Calculated properties

Compound; Space group; System; Theory; Remark; Result; measured
ordered In0.5Ga0.5P0.5Sb0.5; Pmm2; (001)-plane biaxial strain: +2%; DFT-PBEsol; -; "lattice parameter along the a axis 4.270 Å; lattice constant b 4.338 Å; lattice constant c 5.909 Å; ρ_calc 5.117 g/cm^3; mean nearest-neighbour distance 2.539 Å; shortest P–neighbor distance in the first coordination shell 2.467 Å"; -
LiSbO2; Pmma; (001)-plane biaxial strain: +2%; HSE06@PBE; -; calculated min. direct gap 3.011 eV; -
alpha-molybdenum diboride; P6/mmm; -; PET-OMat-S (machine-learned potential); -; lowest zone-center optical phonon frequency (negative if imaginary) 290.8 cm⁻¹; -
GeSiN2O; Cm; -1.5% biaxial strain in the (100) plane; DFT-PBEsol; -; electron effective mass 0.42 m0; -
Ta2NbC3; Immm; +1.8% shear strain between [100] and [010]; DFT-PBE; -; "density of states within about 0.2 eV of the Fermi energy 0.322 states/eV per atom; energy difference ΔE with respect to the unstrained lattice 1.906 meV atom⁻¹; shear stress σs 3.067 GPa"; -
Tl2Se; -; sheet; HSE06@PBE; -; calculated band gap 1.63 eV; -
AgLiTa2O6; Cmmm; P = 12 GPa; HSE06@PBE; -; calculated band gap 3.18 eV; -
Nb2CN; P4/mmm; -; DFT-PBEsol; -; density of states within about 0.4 eV of the Fermi energy 0.414 states/eV per atom; -
zinc-blende BP; F-43m; +2.25% biaxial strain in the (001) plane; DFT-PBE; -; "ρ_calc 2.849 g/cm^3; mean nearest-neighbour distance 1.993 Å; shortest B–neighbor distance in the first coordination shell 1.993 Å; distance from boron to the furthest atom in its first coordination sphere 1.993 Å; ε⊥ (normal to the (001) plane) -0.970 %"; unstrained BP (zincblende, F-43m): density 2.9693 g/cm³
KBiTi2Se6; P4/mmm; with the lattice vectors of KBiHf2Se6; DFT-PBEsol; doubtful; density of states within about 0.2 eV of the Fermi energy 0.354 states/eV per atom; -
Hg2Ta2O7; Fd-3m; -; DFT-PBEsol; -; ΔEf -2.00 eV per atom; -
ordered Si0.5Ge0.5; P3m1; -1.5% axial strain in the [1-100] direction; GFN1-xTB (tight binding); -; lowest zone-center optical phonon frequency (negative if imaginary) 49.66 cm⁻¹; -
LaBiAl2O6; P4/mmm; -; DFT (LDA); without LO-TO splitting; highest optical phonon frequency at Γ 718 cm⁻¹; -
BC2N; P222_1; -; DFT-PBEsol; -; ΔEf -0.25 eV per atom; -
Cu2WS4 (copper tungsten sulfide); P-42m; (001)-plane biaxial strain: -1.5%; PBE+D3(BJ); -; "lattice parameter along the a axis 5.299 Å; lattice constant c 5.110 Å; ρ_calc 5.083 g/cm^3; mean nearest-neighbour distance 2.256 Å; shortest W–neighbor distance in the first coordination shell 2.242 Å; distance from tungsten to the furthest atom in its first coordination sphere 2.242 Å"; unstrained Cu2WS4 (P-42m): a = 5.424, c = 5.234 Å (powder, X-ray diffraction)
RuCoNi; P2_1/m; -; vdW-DF2; -; magnetic moment 0.50 Bohr magnetons per atom; -
RbZnScN2; P-4m2; -; DFT-PBE; -; "lowest zone-center optical phonon frequency (negative if imaginary) 51.00 cm⁻¹; mean high-frequency relative permittivity 5.226; long-wavelength refractive index n∞ averaged over polarisation directions 2.286"; -
Ge3Br2I4; P-3m1; (0001)-plane biaxial strain: +1%; rev-vdW-DF2; -; V/N 34.2 Å³ per atom; -
ScBi2AlO6; R3; -; MS2; -; calculated min. direct gap 1.868 eV; -
ordered Ba0.5Sr0.5TiO3; Pm; P = 3 GPa; vdW-DF-C09; doubtful; mh* (harmonic average over directions) 1.106 m0; -
CaCdSn2; P4/mmm; (001)-plane biaxial strain: +1.2%; PBE+SOC; -; density of states within about 0.2 eV of the Fermi energy 0.415 states/eV per atom; -
MnFe2Pt2Ni7; Pmmm; uniaxial strain ∥ [001]: +2%, transverse dimensions constant; DFT-PBE; -; magnetic moment 1.21 Bohr magnetons per atom; -
ordered In0.5Ga0.5AlO3; R3; -3% axial strain in the [11-20] direction; optB88-vdW; -; mh* (harmonic average over directions) 2.690 m0; -
Na2CuCl3; P-3m1; P = 12 GPa; DFT-PBEsol; -; V/N 16.0 Å³ per atom; -